Simulation summary

PBE predicts that the (010) surface of Ca6AuMg (C2/m) (8.7 Å film) has a density of states within about 0.2 eV of the Fermi level of 1.010 states/eV per atom.
PBEsol predicts that the (10-11) surface of hcp Al (P63/mmc) (10.9 Å film) has a density of states within about 0.2 eV of the Fermi level of 0.482 states/eV per atom.
LDA gives the (001) surface plane of NbPSe (No. 71) (thickness t = 6.2 Å) a density of states within about 0.2 eV of the Fermi level of 0.537 states/eV per atom.
PBE predicts that a (110)-cut slab of TiCo (t ≈ 8 Å, outermost Ti atoms replaced with Al) has a density of states within about 0.2 eV of the Fermi level of 0.742 states/eV per atom, a spin polarisation near the Fermi level of -9.86 % and a largest spin moment on one atom of 0.575 μB.
PBE gives the (010) surface plane of Ni2MnScP2 (No. 26) (thickness t = 20.6 Å) a density of states within about 0.2 eV of the Fermi level of 0.610 states/eV per atom, a spin polarisation near the Fermi level of -10.87 % and a largest spin moment on one atom of 3.044 μB.
PBEsol predicts that L10 CoPt (P4/mmm) has a density of states within about 0.2 eV of the Fermi level of 1.100 states/eV per atom, a mean Fermi velocity of 3.841 10⁵ m/s, a spin polarisation near the Fermi level of -63.92 % and a largest spin moment on one atom of 1.924 μB. In the lab, it shows an ordered moment of 1.7 μB (for Co, on a powder).
PBEsol predicts that the (11-20) surface of NiFe (P-6m2) (4.9 Å film) has a density of states within about 0.2 eV of the Fermi level of 0.962 states/eV per atom and a largest spin moment on one atom of 2.924 μB.
PBE gives LaPtGe (I41md) a density of states within about 0.2 eV of the Fermi level of 0.629 states/eV per atom.